First-principles data

ZrTi2Pt2NiGe3 (space group P1), ordered, space group P1, 56% unlike pairs
functional: PBEsol
volume: 17.1 Å³/atom

NbNi2Cu3Al2 (space group P3m1)
functional: PET-OMat-S (machine-learned potential)
volume: 13.6 Å³/atom

ordered CdS0.5Se0.5 (space group C2/m)
functional: r²SCAN
volume: 21.7 Å³/atom

MgBe3Se4 (space group P-43m)
functional: B1WC
volume: 18.9 Å³/atom

β-cristobalite SiO2 (space group I-42d), ε_biax = -1.2% in the (100) plane
functional: PET-MAD-S 1.6 (machine-learned potential)
volume: 14.5 Å³/atom
measured: unstrained SiO2 (P3121): volume 12.58 Å³/atom (diffraction)

Zn4Cu3 (space group I4/mmm)
functional: PBEsol
volume: 12.6 Å³/atom

FePt2Ni (space group P4/mmm), ε_biax = +1.5% in the (001) plane
functional: r²SCAN
volume: 13.7 Å³/atom

indium beta-alumina (InAl11O17), ε_biax = +1% in the (10-10) plane
functional: r²SCAN
volume: 10.8 Å³/atom

Pd2Pt13 (space group P-1)
functional: EAM (force field)
volume: 15.0 Å³/atom

Sr4Ti3O10 (space group I4/mmm)
functional: HSE06
volume: 12.6 Å³/atom

CoNiAl3 (space group Imm2), ε_biax = -0.5% in the (100) plane
functional: PBEsol
volume: 12.9 Å³/atom

Ti2NbWCo4Al4 (space group Cm)
functional: PBEsol
volume: 13.3 Å³/atom

C16H12N8O2 (space group P-1)
functional: rVV10
volume: 9.5 Å³/atom

Ta6MoW4Ru (space group Imm2)
functional: BEEF-vdW
volume: 16.9 Å³/atom

Ga2AlB2N5 (space group R3m)
functional: PBEsol
volume: 9.0 Å³/atom

TaPd12 (space group Im-3)
functional: r²SCAN
volume: 15.6 Å³/atom